Benchmark for C4H4Li2O6 (Cc)

### Volume
| source | value | notes |
|---|---|---|
| r²SCAN+rVV10 | 8.95 Å³/atom | calculated |
| measured | 9.27 Å³/atom | 120 K, diffraction |